## TiPd4 (space group I4/m, tetragonal)
r2SCAN results
300 K lattice-scattering resistivity in the basal plane: 78.37 μΩ-cm
phonon-induced electrical resistivity in the c direction at room temperature: 72.34 μΩ-cm
electron-phonon interaction constant lambda: 0.500
average distance an electron travels between collisions at room temperature: 2.496 nm

## Zn4S3Se (space group P-4m2), at 8 GPa
HSE06 results
atomic volume: 18.9 Å³/atom

## NiSi2 (space group Fm-3m, cubic), +2.4% biaxial strain in the (111) plane
r2SCAN+rVV10 results
atomic volume: 13.4 Å³/atom
measured: unstrained NiSi2 (Fm-3m): volume 13.17 Å³/atom (diffraction)

## Ba2Cu3S5 (space group Cmmm, orthorhombic)
HSE06 results
calculated band-gap energy: 0.00 eV

## Mo3Ru5 (space group P-6m2, hexagonal)
HSE06 results
calculated band-gap energy: 0.00 eV

## Ga2B2AsBi3 (space group C2, monoclinic)
r2SCAN results
unit cell dimension a: 12.51 Å
lattice constant b: 5.819 Å
lattice constant c: 5.773 Å
D_calc: 7.604 g cm⁻³
mean NN distance: 2.317 Å
angle β between the conventional lattice vectors a and c: 116.3 °

## GeSi5C6 (space group P31m, trigonal)
r2SCAN results
enthalpy of formation: -0.24 eV atom⁻¹

## W2Cu3Zn (space group P4/mmm, tetragonal), on the lattice of W2Ir3Zn
PBEsol results
electrical resistivity at 300 K: 17.6 μΩ-cm

## Na2PdPtP2S8 (space group Fmmm)
PBEsol results
remark: doubtful
average high-frequency dielectric constant: 5.780
mean long-wavelength refractive index: 2.404

## BaCdO2 (space group Pnma, orthorhombic), on the lattice of SrCdO2
r2SCAN results
remark: without LO-TO splitting
highest phonon wavenumber at q = 0 (without LO–TO splitting): 554 cm-1

## In2BNP2 (space group Cm, monoclinic)
LDA results
enthalpy of formation: -0.23 eV atom⁻¹

## Sn3PbS8 (space group P422, tetragonal)
PBEsol results
atomic volume: 22.0 Å³/atom

## Y3AgZn3Si2 (space group P-62m, hexagonal)
PET-OMat-S (machine-learned potential) results
incompressibility: 82 GPa

## LaGeN2F (space group Cmcm)
LDA results
remark: doubtful: it includes the strain energy of another functional's geometry
enthalpy of formation: -1.34 eV atom⁻¹

## ZrTiAgIn (space group P4mm, tetragonal)
PBEsol results
calculated band-gap energy: 0.00 eV

## ordered Cs0.5Na0.5AuF4 (space group Imm2, orthorhombic)
PBEsol results
calculated band-gap energy: 2.59 eV